Simulation summary

When a Cl atom (bonded to Hf, and to Hf of the surface) of intact adsorbed HfCl4 on fluorinated monoclinic HfO2(-111), with 18.3 F per nm² (coverage 0.76 per nm²) is calculated with r2SCAN on r2SCAN+rVV10 geometries (remark: the surface is metastable, as it has a lower form; partly dissociated, with a bond stretched by over 18%; a bond of the surface opens), the ground-state partial charge on Cl from Bader analysis is -0.63 e, the Bader atomic charge q(Cl) in the core-hole final state, hole charge counted is 0.07 e and the extra electrons in the adsorbate's Bader volumes with the core hole relative to the ground state (overestimate of charge transfer) is 0.21. We ran r2SCAN on an O monovacancy (VO) in ordered Hf$_{0.5}$Zr$_{0.5}$O$_{2}$ (Pc) (at an O site coordinated by 2 Hf and 2 Zr (mean distance 2.19 Å), magnetic moment 1 μB in charge state +1 and 0 μB in charge state 0, metastable configuration in charge state +1) and found that its mass-weighted displacement ΔQ between charge states +1 and 0 is 2.72 amu^½ Å and its ΔR$_{max}$ between charge states +1 and 0 is 0.11 Å. When the reaction [C6H6N]* + Ru(tmm)(CO)3 → [C6H6N]Ru(tmm)(CO)2* + CO (Ru(tmm)(CO)3 = tricarbonyl(trimethylenemethane)ruthenium) at a full inhibitor layer of aniline (bound by aniline + OH* → C6H6N* + H2O; 2.3 per nm²), less one molecule per cell, on m-ZrO$_{2}$(-111) hydroxylated with 4.5 bridging OH nm⁻² (at a gas pressure of 10 Pa, in a 1.33 nm² simulation cell) is calculated with transition-state theory on ωB97M-V//r2SCAN+rVV10 (remark: not checked against measurements; an unconfirmed saddle; with estimated vibrations), the base-10 logarithm of the unimolecular rate constant from the adsorbed state in s⁻¹ at 250 °C is -6.7. When WOCl$_{4}$* + Al* → WOCl$_{3}$* + AlCl* on W(110) is calculated with RPBE//rev-vdW-DF2 (remark: this method puts whole depositions too far uphill), the reaction energy with each species adsorbed separately is -1.66 eV. When free-standing defect-free H-phase MoS$_{2}$ monolayer with one Ag adatom, at 2% biaxial tensile strain (at the transition state for crossing the sheet) is calculated with r2SCAN+rVV10, the atom-to-midplane distance of the sheet is 0.00 Å, the Bader charge on the Ag atom is 0.21 e, the Hirshfeld spin moment of Ag is 0.04 μ_B, the net spin magnetization is 1 μ_B, the shortest Ag-S distance is 2.40 Å and the shortest Ag-Mo distance is 2.49 Å. When La4MgIr (F-43m) (r2SCAN structure) is calculated with PBEsol + Boltzmann transport with a constant relaxation time (remark: the same calculation in r2SCAN missed its lab check on Hall coefficients for a constant mean free path), the 295 K ordinary Hall coeff. (low field, − for electrons, + for holes) is -9.58 ×10⁻¹⁰ m³/C. We ran PBEsol on HSE06 geometries on a Sn–vacancy defect pair (SnSi–VSi) in diamond cubic Si (Fd-3m) (charge +1, spin 1/2, about C2h symmetry, nucleus: Si with 4 Si at 2.35 to 2.36 Å, 3.89 Å from the atom with the most spin, mean of 4 alike) (remark: sensitive to the k-mesh; the isotropic part lacks core polarization) and found that its Si-29 contact hyperfine constant is -5.82 MHz and its anisotropic ²⁹Si hyperfine constant b (A∥ = a + 2b) is -2.67 MHz. When an O atom (neighbours Ga at 1.89 Å (which has 4 O), Zn at 2.06 Å (4 O), In at 2.11 Å (5 O), In at 2.54 Å (6 O); 3.25 Å from the defect) at interstitial H (charge -1; as H on metal; nearest metals Zn at 1.5 Å, Ga at 2.1 Å, In at 3.3 Å, Zn at 3.4 Å and Ga at 3.5 Å) in amorphous mixed oxide of indium, gallium and zinc in the atomic proportions 1:2:1 is calculated with LAK ΔSCF on r2SCAN geometries (remark: not checked against measurements; a learned potential made the glass; usually not the lowest form at this charge; includes a lasting rearrangement of the glass; without the cell's charged background, about 0.2 eV higher per unit of positive charge), the O 1s binding energy relative to the average for oxygen in the defect-free film is 0.02 eV. When an O atom (bonded to 4 In at 2.22 to 2.29 Å) in amorphous In-Ga-Zn oxide (In:Ga:Zn = 10:1:1) (defect-free, quenched sample 3) is calculated with HSE06 on r2SCAN geometries (remark: such values missed their lab check; a learned potential made the glass), the C_Q(¹⁷O) is -2.88 MHz. We ran ωB97M(2)//PBE0-D3(BJ) on the gas-phase reaction Zr(nPr)Cl3 → ZrHCl3 + propene (remark: not checked against measurements) and found that its ΔH$_{rxn}$ at 298 K is 133.7 kJ mol⁻¹. We ran DD-PBE0 on HSE06 geometries on a Co substitutional on Ga (CoGa) in wurtzite GaN (P6$_{3}$mc) (charge -1, spin 3/2, about C3v symmetry, nucleus: Ga with 4 N at 1.95 to 1.97 Å, 5.17 Å from the atom with the most spin) and found that its e²qQ/h for ⁶⁹Ga is 5.86 MHz and its spin density integrated over the atom's Voronoi cell is 0.001 electrons. When the reaction phenol → OPh* + H* (by O-H scission, opening one of the surface's Si-O bonds) on amorphous SiO$_{2}$ with 4.1 OH/nm² (surface cell area 1.45 nm²) is calculated with HSE06-D3(BJ)//r2SCAN+rVV10 (remark: r2SCAN+rVV10 missed its lab check on barriers; a lower path may exist; one patch of a glass that a learned potential made; the slab has a lower form), the TS energy relative to separated reactants is 0.48 eV. We ran LAK + Boltzmann transport with a constant mean free path on ZrSiTe (P4/nmm) (r2SCAN structure) (remark: the same calculation in r2SCAN missed its lab check; without dispersion, so weakly bound layers or chains may lie too far apart; so anisotropic that a polycrystal's value can lie far from the mean) and found that its apparent Hall density at T = 295 K based on the magnitude of the average R$_{H}$ is 0.708 ×10²² cm⁻³ and its 295 K Hall mobility per nm of MFP is 3.03 cm² V⁻¹ s⁻¹. We ran RPBE-D3(0) on r2SCAN+rVV10 geometries on one CO molecule on free-standing monolayer h-BN with a four-atom hole (one N and its three neighbours) whose 6 rim atoms are replaced by O (remark: r2SCAN+rVV10 missed its lab check on the few such cases measured; partly strain, at r2SCAN+rVV10's lattice constant) and found that its energy at the top of the permeation barrier, measured from the gas-phase level is 0.94 eV and its penetration barrier relative to the physisorption minimum is 1.09 eV. We ran DD-PBE0 on HSE06 geometries on a vacancy of Al in alpha-Al2O3 (R-3c) (charge +1, spin 1, about C1 symmetry, nucleus: O with 4 Al at 1.86 to 1.99 Å, 2.3 Å from the atom with the most spin) (remark: the state is in doubt) and found that its ¹⁷O Fermi contact term is -14.9 MHz, its ¹⁷O dipolar hyperfine coupling T (A∥ = a$_{iso}$ + 2T) is -9.94 MHz, its C$_{Q}$(¹⁷O) is 2.93 MHz and its spin density integrated over the atom's Voronoi cell is 0.111 electrons. We ran ωB97X-D3(BJ) on gaseous SrO⁻ (doublet, anion of: strontium monoxide) and found that its distance between Sr and O is 1.979 Å. When the gas-phase reaction Zr(OMe)3(OEt) → ZrH(OMe)3 + MeCHO is calculated with ωB97M-V (remark: not checked against measurements; the saddle lies below the separated products), the H$_{TS}$ − H$_{reactants}$ at 298 K, single step is 197.8 kJ mol⁻¹, the activation Gibbs energy ΔG‡ at 298 K and 1 bar for a single step is 202 kJ mol⁻¹, the activation Gibbs energy ΔG‡ at 500 K and 1 bar for a single step is 203 kJ mol⁻¹, the activation Gibbs energy ΔG‡ at 700 K and 1 bar for a single step is 202 kJ mol⁻¹ and the molar entropy of activation for one step at 298 K and 1 bar is -15 J/(mol K). When B2 PdAl ((110)-oriented single crystal, current in the (110) plane at 90° to [001], completely diffuse boundary scattering at the surfaces) is calculated with r2SCAN + a Boltzmann size-effect model (remark: not checked against measurements; its bulk resistivity comes from a calculation that missed its lab check), the electrical resistivity at T = 295 K for a square cross-section interconnect line with 5 nm width is 25.4 μΩ-cm, the electrical resistivity at T = 295 K for a square cross-section interconnect line with 10 nm width is 16.4 μΩ-cm and the electrical resistivity at T = 295 K for a square cross-section interconnect line with 20 nm width is 11.8 μΩ-cm. We ran rev-vdW-DF2 on CH3C(O)CHC(CH2)O adsorbed on Ni/Si-terminated NiSi(111) and found that its minimum adsorbate–surface C–Si distance is 2.04 Å, its minimum adsorbate–surface O–Si distance is 1.70 Å, its longest intra-adsorbate C-C bond length is 1.56 Å and its maximum C-O bond length within the adsorbate is 1.46 Å. When the gas-phase reaction ZnMe(vinyl) → ZnMe + vinyl is calculated with CCSD(T)//PBE0-D3(BJ) (remark: not checked against measurements), the bond dissociation enthalpy at 298 K is 351.2 kJ mol⁻¹. When the gas-phase reaction Cu4Cl4 → 4 CuCl is calculated with ωB97M(2)//PBE0-D3(BJ) (remark: not checked against measurements), the ΔH$_{diss}$(298 K) is 822.2 kJ mol⁻¹. When a Ru interstitial defect (Ru$_{\mathrm{i}}$) in zinc blende BP is calculated with DD-RSH-CAM (remark: a lower state may be missing; less sure for a partly filled d or f shell; this method missed its lab check), the donor level (+/0) above E$_{v}$ is 0.64 eV, the donor level (+/0) below E$_{c}$ is 1.31 eV, the acceptor level (0/-) above E$_{v}$ is 1.72 eV and the acceptor level (0/-) below E$_{c}$ is 0.23 eV. We ran r2SCAN on a Ga atom (bonded to 4 O; 3.36 Å from the defect) at interstitial H (charge -1; as H on metal; nearest metals Zn at 1.6 Å, Zn at 1.8 Å, Zn at 3.3 Å, Ga at 3.4 Å and Ga at 3.7 Å) in low-density a-InGaZnO$_{4}$ (ρ = 5.24 g/cm³) (remark: such values missed their lab check; a learned potential made the glass; usually not the lowest form at this charge) and found that its ⁷¹Ga QCC (C_Q) is 9.0 MHz and its quadrupole asymmetry parameter η is 0.78. We ran RPBE on r2SCAN geometries on dissolved Ru in titanium silicide (TiSi$_{2}$) (Fddd) (element-rich limits at μ$_{i}$ = μ$_{i}$(pure element) or where a vacancy formation energy reaches zero, other compounds neglected) (remark: not checked against measurements) and found that its equilibrium interstitial diffusion activation energy Q in the Ti-rich limit, measured from its lowest-energy site is 2.26 eV and its equilibrium interstitial diffusion activation energy Q in the Si-rich limit, measured from its lowest-energy site is 3.81 eV. We ran RPBE + dilute-defect thermodynamics on the Al self-interstitial (Al$_{\mathrm{i}}$) in intermetallic ScAl (Pm-3m) (aluminum split-interstitial pair centered on an aluminum lattice site, approx. ⟨-111⟩-oriented) (remark: not checked against measurements) and found that its apparent activation energy of defect formation at 300 °C in the perfectly stoichiometric compound is 2.99 eV, its Arrhenius formation energy at 300 °C in Al-rich material (0.2 at.% excess Al) is 2.47 eV and its Arrhenius formation energy at 300 °C in Sc-rich material (0.2 at.% excess Sc) is 3.34 eV. When Ru(cyclo[C(CHCH3)CHCHCHCH])(EtCp) adsorbed on Ru(10-11) is calculated with rev-vdW-DF2, the shortest adsorbate-surface Ru-Ru bond length is 2.31 Å, the minimum adsorbate–surface C–Ru distance is 2.16 Å, the longest intra-adsorbate C-C bond length is 1.52 Å and the maximum Ru-C bond length within the adsorbate is 2.51 Å. We ran HSE06 on r2SCAN geometries on an O atom (bonded to 2 In and 2 Zn at 1.97 to 2.34 Å) in amorphous mixed oxide of indium, gallium and zinc in the atomic proportions 1:1:4 (sample 4, generated by quenching, no defect introduced) (remark: such values missed their lab check; a learned potential made the glass; the sign means little, as η is near 1) and found that its C_Q(¹⁷O) is -2.60 MHz. When the gas-phase reaction MoOI2 → MoI2 + O is calculated with a collision-limit estimate on CCSD(T)//PBE0-D3(BJ) with Lindemann falloff (remark: not checked against measurements), the log10 of the upper limit to the rate constant in s⁻¹ at 300 °C in 100 Pa of N$_{2}$ is -44.0. When gaseous MoOCl2 (name: dichlorooxomolybdenum) is calculated with binary-encounter-Bethe (BEB) theory on Hartree-Fock orbitals with an ωB97M-V threshold (remark: not checked against measurements; Hartree-Fock's electronic state may differ from DFT's), the electron-impact ionisation rate coefficient for Maxwellian electrons at kT = 2 eV is 1.6e-16 m³/s, the electron-impact ionisation rate coefficient for Maxwellian electrons at kT = 3 eV is 1.6e-15 m³/s, the electron-impact ionisation rate coefficient for Maxwellian electrons at kT = 5 eV is 1.2e-14 m³/s and the electron-impact ionisation rate coefficient for Maxwellian electrons at kT = 10 eV is 7.1e-14 m³/s. We ran PBEsol on monoclinic Hf$_{0.5}$Zr$_{0.5}$O$_{2}$, space group P21/c, with Ti substituted on 6.25% of the cation sublattice (fully relaxed, single Hf$_{15}$Zr$_{15}$Ti$_{2}$O$_{64}$ SQS) and found that its one third of the trace of the static dielectric tensor at fixed strain is 20.6, its smallest principal static relative permittivity, strain-clamped is 16.5, its second-largest principal static permittivity at constant strain is 21.4 and its largest principal static relative permittivity ε^S is 23.8. When an O atom (neighbours Ga at 1.81 Å (which has 5 O), In at 2.13 Å (6 O), In at 2.18 Å (6 O)) in amorphous mixed oxide of indium, gallium and zinc in the atomic proportions 3:1:1 (sample 1, generated by quenching, no defect introduced) is calculated with r2SCAN ΔSCF (remark: not checked against measurements; a learned potential made the glass), the O 1s binding energy relative to the average for oxygen in the defect-free film is -0.04 eV. When CoSi2 (Fm-3m) is measured, the work function is 4.77 eV (photoemission in ultrahigh vacuum). We ran optB88-vdW//rev-vdW-DF2 on a (111) slab of cobalt silicide (CoSi$_{2}$) (Fm-3m) (outer planes as cut: Si/Co/Si/Si at depths of 0.0/0.8/1.5/3.1 Å) (remark: not checked against measurements) and found that its work function Φ is 5.23 eV.